DFT results

Formula & Space group & Case & measured & Method & Result \\
\hline
BiNbO4 & Cmc21 & - & BiNbO4 (P-1): volume 13.55 Å³/atom (diffraction) & SCAN & atomic volume 18.1 Å^3/atom \\
NbCuBaS4 & I-4 & - & - & AFQMC on cohesion (with the RPA's size correction) & E_coh (AFQMC) 4.86 eV atom⁻¹; relative correlation contribution to the cohesive energy 45 % \\
AlNb3O6 & P1 & - & - & DFT (r2SCAN) & calculated direct band gap 0.33 eV \\
Al2ZnS4 & P21 & - & - & DFT (r2SCAN) & magnetic moment 0.00 μ_B/atom \\
VTi2Ca3N6 & P-1 & - & - & DFT (r2SCAN) & atomic volume 13.1 Å^3/atom \\
YMoAlC & C2/c & compare: mixture & - & BEEF-vdW & E_f (BEEF-vdW) -0.402 eV atom⁻¹; σ(ΔE_f) over the BEEF-vdW ensemble 0.107 eV atom⁻¹; ensemble error estimate for the energy with respect to the mixture of competing phases 15 meV atom⁻¹; fraction of ensemble samples in which its formation from the competing phases is energetically favourable 27 % \\
PmP2O6Br & P21 & - & - & r2SCAN+rVV10 & ρ 4.01 g/cm³; energy above the convex hull of competing phases 33 meV atom⁻¹ \\
ScF3 & Pnna & - & - & hybrid DFT (HSE06) & calculated direct band gap 8.97 eV \\
MnLuSi & Pnma & - & - & DFT (r2SCAN) & bulk modulus K 92 GPa \\
V6Si2AsSe6 & P1 & - & - & DFT (r2SCAN) & ρ 5.26 g/cm³; energy above the convex hull of competing phases 286 meV atom⁻¹; atomization energy per atom 4.28 eV atom⁻¹; DOS at E_F 0.36 per eV per atom \\
MoFeO3 & C2/m & - & - & r2SCAN+U & ρ 5.43 g/cm³; energy above the convex hull of competing phases 28 meV atom⁻¹ \\
InGe3N5 & Pc & - & - & DFT (r2SCAN) & heat of formation -0.12 eV atom⁻¹ \\